Relaxed structures from a DFT study of B on S's site in PbS (Fm-3m)

They can include metastable forms and reference structures, such as a clean host or a free molecule. Learned potentials proposed many of the starting structures, and made any amorphous part.

A periodic cell (BPb27S26, charge +1), relaxed in DD-RSH-CAM:
54
Lattice="8.9129 0 -8.9129 0 8.9129 -8.9129 8.9129 8.9129 0" pbc="T T T"
Pb 11.914 11.701 -17.568
B 12.675 14.654 -15.647
S 14.377 14.67 -15.06
Pb 14.605 11.71 -14.894
Pb 8.891 11.792 -14.89
Pb 8.927 5.932 -14.77
S 8.963 8.832 -14.834
Pb 11.837 9.066 -14.832
S 11.857 8.838 -11.966
S 8.963 5.941 -11.94
Pb 11.795 5.928 -11.896
S 5.886 8.861 -11.873
Pb 8.912 8.895 -11.899
Pb 14.846 8.892 -11.863
Pb 5.93 11.791 -11.884
Pb 11.906 11.797 -11.887
S 14.89 11.82 -11.853
S 8.941 11.886 -11.922
Pb 8.839 14.829 -11.819
Pb 14.836 14.775 -11.831
Pb 2.949 8.959 -11.747
S 12.035 14.637 -11.584
S 8.867 2.9 -8.955
S 6.029 5.863 -9.002
Pb 5.968 8.849 -8.951
S 11.833 11.731 -9.036
Pb 6.069 14.777 -9.046
S 8.965 14.782 -8.98
Pb 8.855 5.864 -8.895
S 2.957 8.771 -8.914
S 14.845 8.824 -8.915
S 8.89 8.855 -8.866
Pb 11.883 8.913 -8.901
Pb 17.786 8.887 -8.923
S 5.887 11.787 -8.874
Pb 8.905 11.788 -8.918
Pb 14.87 11.79 -8.945
Pb 11.851 14.774 -8.843
S 12.091 5.743 -8.437
S 8.613 5.729 -6.095
S 12.018 9.14 -6.116
Pb 14.816 8.923 -5.957
S 8.873 11.79 -5.982
S 6.027 2.837 -5.908
Pb 5.867 5.865 -5.914
S 5.923 8.784 -5.941
Pb 8.762 8.959 -5.938
Pb 11.817 11.899 -5.893
S 2.768 6.061 -5.733
Pb 11.135 6.631 -5.192
S 3.001 2.881 -2.972
S 5.999 5.88 -3.025
Pb 8.893 11.831 -2.962
S 8.84 8.948 -2.906

A periodic cell (BPb27S26, net moment 1 μB), relaxed in DD-RSH-CAM:
54
Lattice="8.9129 0 -8.9129 0 8.9129 -8.9129 8.9129 8.9129 0" pbc="T T T"
Pb 11.799 11.803 -17.818
S 15.166 15.174 -15.235
S 8.873 8.96 -14.906
Pb 11.868 8.938 -14.822
Pb 11.687 14.013 -14.814
B 14.01 14.218 -14.347
S 8.874 5.877 -11.961
S 5.862 8.827 -11.976
Pb 11.84 5.903 -11.866
Pb 8.882 8.845 -11.886
S 11.815 8.875 -11.895
Pb 5.927 11.832 -11.857
S 8.904 11.827 -11.94
Pb 14.725 14.67 -11.898
Pb 11.87 17.716 -11.893
S 14.854 11.746 -11.788
Pb 11.859 11.794 -11.825
S 11.802 14.8 -11.794
S 8.815 2.936 -8.972
S 8.823 8.883 -8.957
S 14.76 8.882 -8.974
S 11.79 11.781 -8.969
S 8.823 14.817 -8.993
S 5.83 5.888 -8.928
Pb 8.834 5.911 -8.917
S 2.882 8.822 -8.933
Pb 5.89 8.867 -8.921
Pb 14.814 11.837 -8.928
Pb 8.85 11.859 -8.933
Pb 11.817 14.809 -8.943
Pb 8.864 17.747 -8.9
Pb 11.862 8.805 -8.809
S 5.843 11.85 -8.84
S 11.797 5.812 -8.712
Pb 8.915 2.971 -5.982
Pb 5.948 5.977 -5.992
S 8.79 5.995 -6.008
S 5.848 9.006 -5.995
S 11.85 9.036 -5.955
S 8.943 11.924 -6.008
Pb 5.911 0.194 -5.897
S 5.936 3.062 -5.878
Pb 0.192 5.946 -5.921
Pb 8.966 8.858 -5.938
Pb 6.061 11.802 -5.869
Pb 11.858 11.813 -5.92
S 2.997 6.137 -5.828
S 5.901 5.87 -3.065
Pb 8.872 5.893 -2.981
S 8.86 8.871 -3.026
S 2.968 2.924 -2.931
Pb 5.922 8.844 -2.932
Pb 8.907 11.83 -2.95
Pb 5.815 5.867 -0.192

A periodic cell (BPb27S26, charge -1, net moment 2 μB), relaxed in DD-RSH-CAM:
54
Lattice="8.9129 0 -8.9129 0 8.9129 -8.9129 8.9129 8.9129 0" pbc="T T T"
Pb 11.932 11.881 -17.557
S 8.944 8.89 -14.859
Pb 11.885 9.214 -14.858
B 11.886 11.884 -14.856
Pb 14.58 11.886 -14.906
Pb 11.883 14.551 -14.859
Pb 9.189 11.881 -14.807
S 14.834 14.879 -14.849
Pb 11.838 11.887 -12.157
S 8.923 5.952 -11.89
S 5.952 8.908 -11.878
Pb 8.928 8.902 -11.902
S 11.894 8.901 -11.908
Pb 14.843 8.939 -11.898
S 8.96 11.885 -11.926
Pb 14.844 14.831 -11.897
S 11.894 14.879 -11.908
S 14.908 11.887 -11.836
S 8.868 2.969 -8.96
Pb 8.923 0.022 -8.906
Pb 8.924 5.916 -8.905
S 5.939 5.952 -8.907
S 11.883 5.955 -8.885
Pb 14.839 5.952 -8.903
S 2.971 8.891 -8.886
Pb 5.927 8.902 -8.902
S 8.914 8.903 -8.915
Pb 11.879 8.931 -8.885
S 14.854 8.905 -8.905
S 5.902 11.885 -8.869
Pb 8.947 11.881 -8.881
S 11.845 11.879 -8.879
Pb 14.859 11.884 -8.918
Pb 11.877 14.834 -8.887
S 8.912 14.861 -8.916
Pb 8.943 8.932 -5.95
S 8.95 11.879 -5.984
Pb 8.94 14.834 -5.952
Pb 2.973 2.971 -5.944
S 5.911 2.978 -5.9
Pb 5.91 5.923 -5.941
S 2.976 5.977 -5.941
S 8.946 5.956 -5.946
S 5.92 8.901 -5.936
S 11.888 8.882 -5.941
Pb 14.826 8.933 -5.939
Pb -0.001 2.971 -2.971
S 3.017 2.977 -3.006
Pb 5.91 2.973 -3.008
Pb 2.976 5.923 -3.007
S 5.951 5.954 -2.966
Pb 8.928 5.952 -2.989
S 8.925 8.905 -2.974
Pb 11.89 8.933 -3.005

A periodic cell (BPb27S26, charge -2, net moment 1 μB), relaxed in DD-RSH-CAM:
54
Lattice="8.9129 0 -8.9129 0 8.9129 -8.9129 8.9129 8.9129 0" pbc="T T T"
Pb 8.937 8.919 -17.804
Pb 14.84 14.847 -17.804
Pb 11.919 11.893 -17.515
B 11.888 11.877 -14.855
Pb 14.532 11.852 -14.897
Pb 11.867 14.545 -14.876
S 14.901 14.897 -14.863
S 8.888 8.869 -14.835
Pb 11.897 9.198 -14.846
Pb 9.235 11.895 -14.822
Pb 11.851 11.852 -12.204
S 8.908 5.946 -11.866
S 5.946 8.904 -11.887
Pb 8.922 8.902 -11.924
S 11.886 8.938 -11.883
Pb 14.836 8.925 -11.903
S 8.947 11.885 -11.909
Pb 8.938 14.846 -11.902
Pb 14.827 14.831 -11.916
S 14.903 11.876 -11.847
S 11.88 14.896 -11.846
S 8.882 2.972 -8.948
Pb 2.976 5.916 -8.892
S 5.964 5.943 -8.924
Pb 8.923 5.91 -8.908
S 11.898 5.911 -8.902
S 2.995 8.867 -8.94
Pb 5.906 8.899 -8.909
S 8.928 8.905 -8.902
Pb 11.874 8.924 -8.875
S 14.881 8.905 -8.926
S 5.921 11.879 -8.886
Pb 8.951 11.865 -8.879
S 11.86 11.853 -8.89
Pb 14.847 11.875 -8.911
S 8.929 14.856 -8.903
Pb 8.958 8.925 -5.957
Pb 14.825 8.921 -5.957
S 11.879 8.951 -5.952
S 8.938 11.853 -5.968
S 5.93 3.001 -5.911
Pb 0.024 5.916 -5.942
S 2.998 5.902 -5.923
Pb 5.891 5.914 -5.944
S 8.933 5.909 -5.933
S 5.945 8.943 -5.944
Pb 11.887 11.875 -5.944
S 3.006 3 -2.989
Pb 5.904 2.97 -3.012
Pb 2.974 5.915 -3.026
S 5.945 5.944 -2.975
S 8.905 8.906 -2.95
Pb 11.875 8.923 -3.006
Pb 8.921 11.873 -2.982

A periodic cell (BPb27S26, charge -3), relaxed in DD-RSH-CAM:
54
Lattice="8.9129 0 -8.9129 0 8.9129 -8.9129 8.9129 8.9129 0" pbc="T T T"
Pb 8.952 8.938 -17.793
Pb 11.9 11.888 -17.486
Pb 11.888 9.259 -14.854
B 11.887 11.885 -14.854
Pb 14.51 11.88 -14.874
Pb 11.88 14.507 -14.861
S 14.882 14.878 -14.884
S 8.896 8.892 -14.826
Pb 9.26 11.886 -14.841
Pb 11.869 11.881 -12.228
S 5.93 8.892 -11.9
Pb 8.926 8.939 -11.9
S 11.864 8.889 -11.857
Pb 14.82 8.928 -11.92
S 14.862 11.879 -11.882
Pb 8.924 14.827 -11.902
Pb 14.816 14.83 -11.925
S 11.858 14.878 -11.862
S 8.877 5.965 -11.846
S 8.876 11.891 -11.844
S 5.982 5.96 -8.95
S 5.986 11.885 -8.952
S 8.914 2.976 -8.916
Pb 2.98 5.91 -8.876
Pb 8.947 5.926 -8.884
S 11.914 5.968 -8.937
S 3.005 8.891 -8.933
Pb 5.93 8.94 -8.902
S 8.936 8.899 -8.892
Pb 11.898 8.949 -8.873
S 14.898 8.897 -8.947
Pb 8.961 11.886 -8.867
S 11.899 11.886 -8.9
Pb 14.841 11.883 -8.902
Pb 5.927 14.827 -8.904
S 8.933 14.876 -8.894
S 5.936 2.969 -5.953
Pb 5.896 5.902 -5.957
S 5.972 8.887 -5.966
Pb 14.816 8.943 -5.954
Pb 2.977 2.968 -5.946
Pb 0.04 5.908 -5.935
S 2.975 5.921 -5.942
S 8.894 5.969 -5.915
S 11.891 8.932 -5.94
Pb 8.959 8.951 -5.933
S 8.931 11.886 -5.931
S 2.963 2.97 -2.984
Pb 5.893 2.969 -3.02
Pb 2.957 5.903 -3.018
S 5.926 5.957 -2.989
Pb 11.873 8.943 -3.014
Pb 8.927 11.882 -2.988
S 8.883 8.903 -2.931

A periodic cell (BPb27S26, charge -1), relaxed in DD-RSH-CAM:
54
Lattice="8.9129 0 -8.9129 0 8.9129 -8.9129 8.9129 8.9129 0" pbc="T T T"
Pb 11.846 11.813 -17.764
S 15.162 15.141 -15.249
S 8.872 8.979 -14.937
Pb 11.876 8.956 -14.811
Pb 11.713 13.825 -14.782
B 13.972 14.155 -14.387
S 8.938 5.859 -12.027
S 5.859 8.878 -11.979
S 8.913 11.805 -11.98
Pb 14.691 14.607 -11.976
Pb 8.88 8.829 -11.904
S 11.811 8.91 -11.871
Pb 5.928 11.848 -11.876
Pb 11.878 17.714 -11.863
Pb 11.841 5.91 -11.825
Pb 11.845 11.785 -11.802
S 14.842 11.729 -11.733
S 11.814 14.836 -11.687
S 8.779 14.834 -9.05
S 8.824 2.945 -9.009
S 8.824 8.903 -8.984
S 14.761 8.88 -8.98
S 11.802 11.779 -8.977
S 5.808 5.886 -8.908
Pb 8.833 5.911 -8.917
S 2.891 8.838 -8.893
Pb 5.897 8.846 -8.928
Pb 8.859 11.872 -8.936
Pb 14.828 11.853 -8.92
Pb 11.864 14.82 -8.906
Pb 8.863 17.751 -8.915
Pb 11.863 8.789 -8.797
S 5.854 11.832 -8.833
S 11.75 5.803 -8.624
S 8.743 6.013 -6.098
S 8.999 11.943 -6.06
Pb 8.91 2.994 -5.979
Pb 5.926 5.976 -5.981
Pb 8.95 8.865 -5.955
S 5.826 9.026 -6.001
Pb 5.922 0.172 -5.903
S 5.943 3.044 -5.851
Pb 0.193 5.956 -5.948
S 11.834 9.065 -5.932
Pb 6.021 11.83 -5.907
Pb 11.867 11.845 -5.899
S 2.988 6.164 -5.745
S 5.948 5.895 -3.086
S 8.861 8.865 -3.056
Pb 8.872 5.892 -2.999
Pb 8.906 11.837 -2.96
S 2.966 2.948 -2.925
Pb 5.918 8.826 -2.936
Pb 5.798 5.868 -0.168
